Computed values

- SrTiZn₆Ge₃ [P6̄, hexagonal]: PET-MAD-S 1.6 (machine-learned potential) bulk modulus 78 GPa
- FePdB₂ [Pmc2₁, orthorhombic]: DFT-PBE (remark: doubtful) DOS within ~0.2 eV of EF 0.369 states/eV per atom
- PbCdBr₄, free-standing 2D crystal: WC hole eff. mass (directional harmonic avg.) 1.115 mₑ
- ordered In₀.₅Al₀.₅P₀.₂₅As₀.₇₅ [Pm, monoclinic]: DFT (LDA) hole eff. mass (directional harmonic avg.) 0.380 mₑ
- MoPtSe₄ [P6̄m2, hexagonal]: rVV10 DOS within ~0.2 eV of EF 0.569 states/eV per atom
- wurtzite AlN [P63mc], -0.5% biaxial strain in the (0001) plane: MACE-MPA-0 (machine-learned potential) (remark: without LO-TO splitting) highest-frequency Γ mode without LO–TO splitting 727 cm-1 [experiment: AlN (F-43m): highest zone-centre phonon 646 cm⁻¹ (film, infrared spectroscopic ellipsometry)]
- Li₂SnN₂ [P3̄m1, trigonal]: DFT-PBEsol (remark: without LO-TO splitting) highest-frequency Γ mode without LO–TO splitting 573 cm-1
- PdNiGe₂ [Pmc2₁, orthorhombic]: DFT-r2SCAN DOS within ~0.2 eV of EF 0.273 states/eV per atom
- cubic stannous telluride, -1% biaxial strain in the (110) plane: PET-MAD-S 1.6 (machine-learned potential) cell volume per atom 32.2 A^3/atom [experiment: unstrained SnTe (Fm-3m): volume 31.45 Å³/atom (diffraction)]
- YGaAlN3 [C2/m]: DFT-PBEsol cell volume per atom 11.0 A^3/atom
- CoRu [Cmme, orthorhombic]: DFT-PBE DOS within ~0.2 eV of EF 1.543 states/eV per atom, mean Fermi speed 3.137 10⁵ m/s, degree of spin polarisation around EF -30.46 %, maximum spin magnetic moment on a single atom 1.781 μ_B
- Fe₃GaN [Pm3̄m, cubic]: DFT-PBEsol (remark: doubtful) magnetic moment per atom 0.92 μ_B/atom
- ordered In₀.₅Sc₀.₅N [Cm, monoclinic]: DFT-r2SCAN εs 12.2
- Be12V [I4/mmm], +1% biaxial strain in the (001) plane, other dimensions held: DFT (LDA) magnetic moment per atom 0.00 μ_B/atom
- Li4MgGeO4 [C2/m]: DFT-PBEsol a 11.35 Å, lattice constant b 3.023 Å, cell length c 5.601 Å, theoretical density 3.372 g/cm3, average nearest-neighbor distance ⟨dNN⟩ 1.970 Å, interaxial angle β in the conventional cell 104.7 degrees
- CaCl₂ (calcium dichloride) [P4₂/mnm, tetragonal]: SCAN hole eff. mass (directional harmonic avg.) 2.067 mₑ